Within r2SCAN+rVV10, Na₄WO₅ (P-1, No. 2) is found to have a cell volume per atom of 11.7 Å3/atom.
Li₃Ca₃In₈ (Immm, No. 71) was studied in r2SCAN+rVV10, where its G equals 27 GPa and its Young's modulus E equals 66 GPa.
Within r2SCAN, a neutral vacancy on the O sublattice in monoclinic aluminum orthoniobate (O-rich growth conditions) is found to have an E_form of 6.01 eV.
Zr₇Pd₁₆Ga₈Sn (Fm-3m, No. 225) was studied in PBEsol, where its calculated density equals 9.70 g/cm³, its E_compound − E_competing phases equals 88 meV per atom and its density of states at the Fermi energy equals 0.63 per eV per atom.
Ba₈Ti₃Nb₄O₂₄ (P3m1, No. 156) was studied in r2SCAN, where its formation energy from the elements equals -3.27 eV atom⁻¹.
In the lab, TmNiO3 (P21/c) shows a volume of 10.44 Å³/atom (diffraction). TmNiO₃ (thulium nickelate) (Pnma, No. 62) was studied in r2SCAN, where its cell volume per atom equals 10.2 Å3/atom.
Within r2SCAN, an interstitial Al atom in Co₃Ni (P6₃/mmc, No. 194) is found to have a change in total magnetic moment of the cell on adding one Al atom of 1.86 Bohr magnetons.
Within r2SCAN+rVV10, CdIn₂Ga₂P₄Se (R3m, No. 160) is found to have a cell volume per atom of 23.7 Å3/atom.
Within r2SCAN, the (30-32) surface of HoPdIn (P-62m) is found to have a work function φ of 3.74 eV.
Y3ZrO6 (P21/m) was studied in r2SCAN, where its maximum on-site magnetic moment equals 0.24 Bohr magnetons, its saturation magnetic polarisation Js equals 0.00 T and its lowest energy among non-FM spin configurations, referenced to FM equals -64 meV per magnetic atom.
CuPt-ordered InSb₀.₅As₀.₅ was studied in r2SCAN+rVV10, where its elongation of the equilibrium crystal habit equals 1.05, its degree of flatness of the equilibrium particle shape equals 1, its Wulff area ratio A_{hkl}/A_total for the dominant form equals 46 %, its surface energy weighted by Wulff facet area fractions equals 0.59 J m⁻², its E_f of a 5 nm nanoparticle equals -0.105 eV atom⁻¹ and its ECS sphericity equals 0.93.
Within r2SCAN+rVV10, CaPb₃₁Se₃₂ (Pm-3m, No. 221) is found to have a calculated density of 8.06 g/cm³, an E_compound − E_competing phases of 2 meV per atom and a cohesive energy of 3.59 eV atom⁻¹.